Simulation summary

EuRu₄Sb₁₂ [Im3̄] was studied in PBE, where its enthalpy of formation equals -0.30 eV/atom.
scheelite-type BaMoO₄ was studied in SCAN, where its enthalpy of formation equals -2.78 eV/atom. Measurements on BaMoO4 (I41/a) find a formation enthalpy of -1507.5 kJ/mol, or -2.604 eV/atom (298 K).
Within BLYP, LaOBr [P4/nmm] (remark: it relaxed far from the starting structure) is found to have an enthalpy of formation of -3.10 eV/atom.
Within r2SCAN, CuSCN [Pbca] is found to have an enthalpy of formation of 0.14 eV/atom.
Heusler Rh₂CuSn was studied in PET-MAD (a learned potential that was trained on r2SCAN), at its own relaxed structure and not DFT's, where its enthalpy of formation equals -0.38 eV/atom.
Within PBE, LiZnN [F-43m] is found to have an enthalpy of formation of -0.26 eV/atom. Experiment gives it a formation enthalpy of -137 kJ/mol (powder, high-temperature oxide melt drop solution calorimetry).
rock-salt LaTe [Fm-3m] was studied in HSE06, where its enthalpy of formation equals -1.81 eV/atom. Experimentally, it has a formation enthalpy of -279.2 kJ/mol (298 K, Knudsen effusion mass spectrometry).
Within rev-vdW-DF2, tistarite (Ti₂O₃) is found to have an enthalpy of formation of -3.09 eV/atom. Experimentally, it has a formation enthalpy of -1519.8 kJ/mol (298 K).